Calculated properties

| compound | symmetry | system | expt. | theory | remark | εs |
|---|---|---|---|---|---|---|
| Ca6SeTe5 | C2/m | - | - | PBEsol | - | 12.7 |
| CdMgZnSSe2 | Cc | -1.5% uniaxial strain along [010] | - | r2SCAN | - | 8.4 |
| Al₂STeSe | Cc | - | - | r2SCAN | - | 8.1 |
| CaAl₂Si₂O₈ | P3̄ | - | CaAl2Si2O8 (anorthite, P-1): static permittivity = 7.14 (298 K) | r2SCAN | - | 6.2 |
| AgAlSiTe2Se2 | C2 | - | - | r²SCAN+D4 | - | 9.5 |
| K₂Li₂SnTe₄ | Fmm2 | +1.2% (001) biaxial strain | - | r2SCAN | - | 9.8 |
| moganite (SiO₂) | C2/c | +1% (010) biaxial strain | unstrained SiO2 (amorphous, vitreous silica): static permittivity = 3.8 (293 K) | PBEsol | - | 4.5 |
| Na₂KPO₄ | I4̄2m | - | - | r2SCAN | - | 6.2 |
| CdIn₂SiP₄ | I4̄2m | - | - | PBEsol | doubtful | 14.0 |
| Cs₄K₃RbTe₄ | P4̄3m | - | - | r2SCAN | - | 6.1 |
| RbNaTe | P4/nmm | - | - | PBEsol | - | 8.5 |
| K₆B₂Sb₂AsP | P1 | - | - | r2SCAN | - | 9.1 |
| SrAl₂Se₄ | P4/nbm | - | - | PBEsol | - | 9.6 |
| MgCd2S3 | P-3m1 | - | - | PBEsol | - | 24.4 |
| Rb₂CdF₂I₂ | I4/mmm | - | - | r2SCAN | - | 7.5 |
| half-Heusler TiPtGe | F-43m | +1.5% uniaxial strain along [110] | - | r²SCAN+D3(BJ)-ATM | - | 22.4 |
| CsH₂N | P1 | - | - | PBEsol | - | 8.4 |
| BaCu₂GeS₄ | P3₁21 | +0.8% (0001) biaxial strain | - | r2SCAN | - | 10.5 |
| Cs₂KLa₃Te₅Se | P1 | - | - | r2SCAN | - | 12.2 |
| Zn₂Si₂SbAs₃ | C2 | - | - | PBEsol | doubtful | 15.9 |
| α-cristobalite GeO₂ | - | -0.5% (100) biaxial strain | unstrained GeO2 (P42/mnm): static permittivity = 14.5 (single crystal, in the basal plane, infrared reflectance) | PBEsol | - | 5.8 |
| SrSiO₃ | Pm3̄m | under an applied pressure of 10 GPa | SrSiO3 (C2/c) at ambient pressure: static permittivity = 7 (approximate value) | PBEsol | - | 16.0 |
| CsKWO₂F₄ | Cm | - | - | r2SCAN | - | 8.4 |
| Mg₂AgInSe₄ | I4̄2m | under an applied pressure of 4 GPa | - | PBEsol | doubtful | 8.8 |